Calculated properties

hybrid DFT (HSE06) run on Be1 O1 in #87 finished: calculated band gap = 8.39 eV; vs expt.: Be1 O1 (wurtzite, P63mc): band gap 10.6 eV
DFT (r2SCAN) run on B3 Cd1 O6 Rb1 in #15 finished: mean atoms-in-molecules (AIM) charge on Rb = 0.89 e, mean atoms-in-molecules (AIM) charge on Cd = 1.39 e, mean atoms-in-molecules (AIM) charge on B = 2.41 e, mean atoms-in-molecules (AIM) charge on O = -1.59 e